DFT results

Within DFT (LDA), a (11-20)-oriented hexagonal vanadium diboride surface (d_slab = 4.5 Å) is found to have a computed E_g of 0.0 eV. Experiment gives bulk VB2 (P6/mmm) a band gap of 0 eV (a metal, no gap).

trigonal In2AlGaTe4 (No. 156) was studied in GW (G₀W₀@PBE), where its computed E_g equals 1.1 eV.

Within hybrid DFT (HSE06), monoclinic MgZn5O6 (No. 8) is found to have a computed E_g of 2.8 eV.

Within HSE06@PBE, trigonal BaCaRe2H18 (No. 164) is found to have a computed E_g of 4.7 eV.

Within HSE06@PBE, a (11-20)-oriented wurtzite SiGe surface (H-terminated 7.9 Å slab) is found to have a computed E_g of 2.3 eV. In experiments on Si0.5Ge0.5 (alloy, amorphous), the optical gap is 1.45 eV (film, hydrogenated a-Si,Ge:H, about 50 at.% Ge, glow discharge, Tauc plot).

Within DFT (PBE), a (001)-oriented film of ScN (scandium mononitride) (~11 Å thick, outermost Sc replaced by In) is found to have a computed E_g of 0.3 eV.

Within DFT (PBE), a (110)-oriented film of SiS2 (silicon disulfide) (~14 Å thick, outermost S replaced by Se) is found to have a computed E_g of 2.1 eV.

Within PBE+D3(BJ), stishovite (silicon dioxide) (No. 136) is found to have a computed E_g of 5.0 eV. In experiments on it, the optical gap is 8.75 eV (single crystal, 290 K, optical absorption threshold).

a (110)-oriented tetragonal CoNiSnSi surface (No. 99) (d_slab = 4.5 Å) was studied in DFT (PBEsol), where its computed E_g equals 0.0 eV.

Within DFT (PBEsol), a (11-20)-oriented rhombohedral CdSnSbBi surface (No. 160) (d_slab = 9.4 Å) is found to have a computed E_g of 0.0 eV.

triclinic P2S3 (diphosphorus trisulfide) (No. 2) was studied in PBE0@PBE, where its computed E_g equals 3.3 eV.

α-quartz germania was studied in GW (G₀W₀@PBEsol), where its computed E_g equals 5.7 eV. In the lab, it shows a band gap of 6.6 eV (hexagonal, quartz type).